First-principles data

Calculations on ZnSnSb2 (space group P3m1) with r²SCAN+rVV10 yield a volumetric mass density of 6.29 g/cm³, an E$_{hull}$ (compound itself excluded from the hull) of 174 meV atom⁻¹, a cohesive energy (E$_{coh}$) of 2.59 eV per atom and a total density of states (TDOS) at E$_F$ of 0.44 per eV per atom. In the lab, ZnSnSb2 (phase not stated) shows a density of 5.67 g/cm³ (298 K, X-ray). With r2SCAN, we obtain for YMo$_2$N$_3$ (space group #189) a mean atomic volume of 12 Å3/atom. Calculations on InAlNbSe$_5$ (space group #5) with r²SCAN+rVV10 yield a magnetic moment per atom of 0.0 μB per atom. With r²SCAN+rVV10, we obtain for CuPtMo$_2$S$_6$ (space group #20) a formation energy from the elements of -0.7 eV per atom. Calculations on La$_3$Cu$_2$O$_7$ (space group #63) with r²SCAN linear response, Monte Carlo yield a T_N (linear response) of 467 K. Calculations on Na$_2$Hg$_2$O$_2$(O$_2$) (space group #2) with r2SCAN yield a magnetic moment per atom of 0.0 μB per atom. Calculations on Zr3N4 (space group Cmcm) with r2SCAN yield an elastic shear modulus of 123 GPa and a Young's modulus E of 313 GPa. In experiments on Zr3N4 (Pnma), the Young's modulus is 171.5 GPa (film, mean of five paired hardness and modulus readings). With r²SCAN+U+rVV10, we obtain for CuPdO2 (space group Pmna) an elastic shear modulus of 40 GPa and a Young's modulus E of 111 GPa. Calculations on Cr2Cu5Ga3 (space group P21/m) with r2SCAN yield a mean atomic volume of 13 Å3/atom. Calculations on Li$_2$MnGaN$_4$ (space group #82) with r²SCANh yield a mean atomic volume of 11 Å3/atom. With r2SCAN, we obtain for TlIn$_3$S$_5$ (space group #12) a volumetric mass density of 5.38 g/cm³, an E$_{hull}$ (compound itself excluded from the hull) of -7 meV atom⁻¹ and a cohesive energy (E$_{coh}$) of 3.42 eV per atom. With r²SCAN+U, we obtain for La$_3$TiO$_6$ (space group #36) a formation energy from the elements of -3.6 eV per atom.